{"compound": "ordered Hf0.75Zr0.25O2", "space_group": "P-4m2", "system": "-1% (100) biaxial strain", "method": "PET-MAD-S 1.6 (machine-learned potential)", "average volume per atom [Å^3/atom]": 11.0}
{"compound": "tungsten trisulphide (WS3)", "space_group": "P4/ncc", "method": "PBE+D3(BJ)", "average volume per atom [Å^3/atom]": 23.4}
{"compound": "ordered InSe0.75S0.25", "space_group": "R3m", "method": "PBE+D3(BJ)", "average volume per atom [Å^3/atom]": 28.5}
{"compound": "anatase (titania)", "method": "PET-OMat-S+D3(BJ) (machine-learned potential)", "average volume per atom [Å^3/atom]": 11.5, "experimental value": "volume = 11.35 Å³/atom (298 K, diffraction)"}